Computed values

crystal, space group, case, experiment, functional, remark, calculated smallest direct gap [eV]
KYHf2Se6, Amm2, -, -, HSE06@PBE, -, 1.746
GeSi5, #156, pressure: 1 GPa, -, DFT (PBE), -, 1.206
AsTaBr8, #10, same cell size and shape as SbTaBr8, -, HSE06@PBE, -, 1.456
B20 RuGe, P213, "+2% biaxial strain in the (111) plane, other dimensions held", "unstrained RuGe (B20 cubic, P213): band gap = 0.15 eV (ceramic, electrical resistivity)", DFT (PBEsol), doubtful: the gap is so narrow that the bands may be crossed or inverted, 0.201